{"compound": "tetragonal Pb₄S₂SnTe₃", "space_group": "No. 107", "system": "+1.6% biaxial strain parallel to (001), zero out-of-plane strain", "method": "HSE06 hybrid DFT", "calculated E_gap [eV]": 0.5}
{"compound": "CO", "space_group": "Fm-3m", "method": "r²SCAN+rVV10", "calculated E_gap [eV]": 0.0}
{"compound": "trigonal NbSe₆Te₂Zr₃", "space_group": "No. 156", "system": "keeping the NbMo₃Se₆Te₂ lattice", "method": "r²SCAN+D3(BJ)", "calculated E_gap [eV]": 0.0}
{"compound": "trigonal InS₃Si", "space_group": "No. 162", "method": "r²SCAN+D3(BJ)", "calculated E_gap [eV]": 1.7}
{"compound": "tetragonal Hf₃Te₂", "space_group": "No. 139", "system": "(001)-plane biaxial strain: -1.2%", "method": "HSE12", "calculated E_gap [eV]": 0.0}
{"compound": "cubic Ni₄ScZn", "space_group": "No. 216", "system": "+1.5% biaxial strain parallel to (001), zero out-of-plane strain", "method": "DFT (PBEsol)", "calculated E_gap [eV]": 0.0}
{"compound": "monoclinic Nb₂S₅Se₃V₂", "space_group": "No. 6", "system": "ferromagnetic configuration", "method": "SOGGA11", "calculated E_gap [eV]": 0.0}
{"compound": "orthorhombic Al₅AuMoTa", "space_group": "No. 25", "system": "+1% biaxial strain parallel to (100), zero out-of-plane strain", "method": "HSE06 hybrid DFT", "calculated E_gap [eV]": 0.0}
{"compound": "triclinic C₆H₈B₂Se₄", "space_group": "No. 2", "method": "HSE06+D3", "calculated E_gap [eV]": 3.2}
{"compound": "trigonal F₆RaRb", "space_group": "No. 147", "method": "HISS", "calculated E_gap [eV]": 0.0}
{"compound": "AsSbSeTe2", "system": "sheet", "method": "vdW-DF2", "calculated E_gap [eV]": 0.5}
{"compound": "monoclinic AlPRb", "space_group": "No. 12", "method": "HSE06 hybrid DFT", "calculated E_gap [eV]": 1.2}
{"compound": "ScPO4", "space_group": "P6222", "system": "on the lattice of AlPO4", "method": "DFT (PBEsol)", "calculated E_gap [eV]": 5.3, "experiment": "unstrained ScPO4 (I41/amd): band gap = 7.2 eV"}
{"compound": "triclinic C₈H₇BrO₂", "space_group": "No. 2", "system": "pressurized to 4 GPa", "method": "DSH", "calculated E_gap [eV]": 4.2}
{"compound": "ZrGe", "space_group": "Pnma", "system": "-1.5% biaxial strain in the (001) plane", "method": "rMS-RPBEl", "calculated E_gap [eV]": 0.0, "experiment": "unstrained ZrGe (Pnma): band gap = 0 eV (metallic, no gap)"}
{"compound": "orthorhombic F₆MnSr₂", "space_group": "No. 64", "method": "PBEsol+DMFT", "calculated E_gap [eV]": 6.7}